1. antimony(V) chloride [P6<sub>3</sub>/mmc, #194], at a pressure of 0.5 GPa: r2SCAN+D3(BJ) atomic volume 29.5 Å^3/atom [measured: SbCl5 (P63/mmc) at ambient pressure: volume = 31.50 Å³/atom (diffraction)]
2. selenium monosulfide [P1, #1], at a pressure of 3 GPa: rev-vdW-DF2 (remark: doubtful: it relaxed to a cell whose proportions differ from the given one's by over 8%) atomic volume 21.4 Å^3/atom
3. CoNi<sub>5</sub> intermetallic [P-62m, #189], -1% (0001) biaxial strain: EAM (force field) atomic volume 10.9 Å^3/atom
4. TiGa<sub>7</sub> intermetallic [Fm-3m, #225], +0.5% (001) biaxial strain: HSEsol atomic volume 16.3 Å^3/atom
5. Nb6MgPd3 [Amm2]: PET-OMat-S (machine-learned potential) atomic volume 17.4 Å^3/atom
6. Cu<sub>2</sub>Pb<sub>2</sub>PBi<sub>3</sub> [C2, #5]: DFT-PBEsol atomic volume 29.3 Å^3/atom
7. NbWC<sub>2</sub> (niobium tungsten carbide) [Pmm2, #25], uniaxially strained by +2% along [100]: DFT (r2SCAN) atomic volume 11.1 Å^3/atom
8. Ba<sub>2</sub>ScBiN<sub>6</sub> (barium scandium bismuth nitride) [P4/mmm, #123]: HISS atomic volume 15.9 Å^3/atom
9. Mg<sub>3</sub>NbAu<sub>4</sub> intermetallic [P4/mmm, #123], +1% (001) biaxial strain: hybrid DFT (HSE06) atomic volume 17.6 Å^3/atom
10. alpha-iron disilicide: DFT (r2SCAN) atomic volume 12.2 Å^3/atom [measured: volume = 12.88 Å³/atom (diffraction)]
11. ordered NaSe<sub>0.5</sub>S<sub>0.5</sub> [P6<sub>3</sub>mc, #186], -1.6% (10-10) biaxial strain: PET-OMat-S (machine-learned potential) atomic volume 23.8 Å^3/atom
12. C<sub>5</sub>H<sub>4</sub>Br<sub>2</sub>OS<sub>2</sub> [C2/c, #15]: rVV10 atomic volume 14.7 Å^3/atom [measured: volume = 15.00 Å³/atom (100 K, diffraction)]
13. Sr4Zr3O10 [I4/mmm], +2% uniaxial strain along [100]: hybrid DFT (HSE06) atomic volume 14.9 Å^3/atom
14. thallium hexachlorostannate [Fm-3m, #225], +1.5% (001) biaxial strain: DFT-PBEsol atomic volume 27.0 Å^3/atom [measured: unstrained Tl2SnCl6 (Fm-3m): volume = 27.53 Å³/atom (diffraction)]
15. Mg2CdZnTe4 [I-42m]: PBEsol+D3 atomic volume 31.2 Å^3/atom
16. SrPbSn2O6 [I-42m], +3% biaxial strain in the (100) plane: hybrid DFT (HSE06) atomic volume 13.8 Å^3/atom
17. Rb3NaAu2Bi2 [Pm]: PET-MAD-S 1.6 (machine-learned potential) atomic volume 36.3 Å^3/atom
18. Ta11Cr [Cmmm], at 4 GPa: DFT-PBEsol atomic volume 16.9 Å^3/atom
19. Sc2Pt6B [Fm-3m]: vdW-DF3-opt1 atomic volume 15.1 Å^3/atom
20. wurtzite zinc monosulfide [P6<sub>3</sub>mc, #186], starting prototype: wurtzite: optPBE-vdW atomic volume 20.5 Å^3/atom [measured: volume = 19.81 Å³/atom (diffraction)]
21. Nb<sub>3</sub>V intermetallic [Cmcm, #63], uniaxially strained by -2% along [001]: BEEF-vdW atomic volume 17.0 Å^3/atom
22. Y3Sc3RhPbSi [P-6], -2.4% biaxial strain in the (0001) plane: DFT (r2SCAN) atomic volume 23.5 Å^3/atom
23. Cd5Be3S7Te [Cm]: hybrid DFT (HSE06) atomic volume 21.7 Å^3/atom
24. YCuSe<sub>2</sub> (yttrium copper selenide) [C2/m, #12]: hybrid DFT (HSE06) atomic volume 23.5 Å^3/atom
25. Ti<sub>5</sub>SnGa<sub>2</sub>O<sub>2</sub> (titanium tin gallium oxide) [Amm2, #38]: HSE12s atomic volume 14.6 Å^3/atom
26. TaCoNi<sub>2</sub>Al<sub>4</sub> intermetallic [P4/mmm, #123]: MS-B86bl atomic volume 13.2 Å^3/atom
27. Nb2SC MAX phase [P63/mmc]: PET-MAD-S 1.6 (machine-learned potential) atomic volume 14.0 Å^3/atom
28. ThCr<sub>2</sub>Ge<sub>2</sub> (thorium chromium germanide) [I4/mmm, #139], at a pressure of 2.5 GPa: MACE-MPA-0 (machine-learned potential) atomic volume 17.9 Å^3/atom
29. ordered GaSi<sub>0.5</sub>Ge<sub>0.5</sub>O<sub>3</sub> [P31m, #157], at a pressure of 3 GPa: hybrid DFT (HSE06) atomic volume 11.8 Å^3/atom
30. ScAgS<sub>2</sub>O<sub>8</sub> [C2/m, #12]: DFT-PBEsol atomic volume 14.2 Å^3/atom
31. YAuTe<sub>2</sub> (yttrium gold telluride) [P-3m1, #164]: DFT-PBEsol atomic volume 26.8 Å^3/atom
32. MAX-phase AlTi<sub>2</sub>N, uniaxially strained by -1.6% along [0001]: DFT-PBEsol atomic volume 12.8 Å^3/atom